Calculated properties

[optB88-vdW] trigonal HfSi2C3 [P3m1]: mean atomic volume = 12.3 Å³ per atom
[PET-OMat-S (machine-learned potential)] trigonal ordered Sn0.5Si0.5Pb3 [P3m1]: mean atomic volume = 39.3 Å³ per atom
[r2SCAN] rhombohedral Cs2K2ZnP2 [R-3m], biaxially strained by +0.75% in the (11-20) plane: mean atomic volume = 39.1 Å³ per atom
[r2SCAN] Mg4ZnO5 [I4/mmm], +1.2% biaxial strain in the (001) plane: mean atomic volume = 9.5 Å³ per atom
[r2SCAN] rhombohedral V3Mo2 [R-3m], -2.25% uniaxial strain parallel to [0001]: mean atomic volume = 14.1 Å³ per atom
[r2SCAN] HfO2 [P42/nmc] (remark: doubtful): mean atomic volume = 11.1 Å³ per atom [measured: HfO2 (P21/c): volume 11.53 Å³/atom (diffraction)]
[PBEsol] zinc-blende ZnSe [F-43m], biaxially strained by -2% in the (110) plane: mean atomic volume = 21.9 Å³ per atom [measured: unstrained ZnSe (F-43m): volume 22.55 Å³/atom (diffraction)]
[r2SCAN+D3(BJ)] CuAuS4Cl2 [C2]: mean atomic volume = 23.3 Å³ per atom
[LDA] TaW5 [P-3m1]: mean atomic volume = 15.7 Å³ per atom
[PBEsol] orthorhombic K2Li2ZrSe4 [C222]: mean atomic volume = 27.7 Å³ per atom
[HISS] rhombohedral Y2ZnPt3 [R-3m]: mean atomic volume = 18.3 Å³ per atom
[HSE06] tetragonal TiNbSb [I4mm]: mean atomic volume = 18.3 Å³ per atom